Computed values

N12 predicts that HfPd2 (space group I4/mmm) has a formation energy of -0.78 eV/atom. PET-OMat-S (machine-learned potential) gives Nb3VNi8 (space group Immm) (remark: doubtful: the cell and its end members may not have kept one structure) an energy of mixing from NbNi2 and VNi2 in the I4/mmm structure of 12.37 meV/atom. HSE06 predicts that VPbO2 (space group R-3m) (+3% uniaxial strain along [1-100], other dimensions held) has a net magnetic moment of 0.49 μB/atom. PET-OMAD-S (machine-learned potential) predicts that BaB2SnO6 (space group R-3) (-1.5% biaxial strain in the (0001) plane) has a volume of 12.8 Å³/atom. r2SCAN+SOC predicts that Ti3MoSi2 (space group Fmm2) has a density of states within about 0.2 eV of the Fermi level of 0.729 states/eV per atom. PET-OMat-S (machine-learned potential) gives SrBa2Zn2Ga2 (space group R-3m) a formation energy of -0.30 eV/atom. WC predicts that Rb2Cu2SeTe (space group P-6m2) has a volume of 28.0 Å³/atom. PET-OMat-S (machine-learned potential) gives Cr2Se3 (space group R-3c) a volume of 20.1 Å³/atom. As measured, Cr2Se3 (R-3) has a volume of 19.49 Å³/atom (diffraction).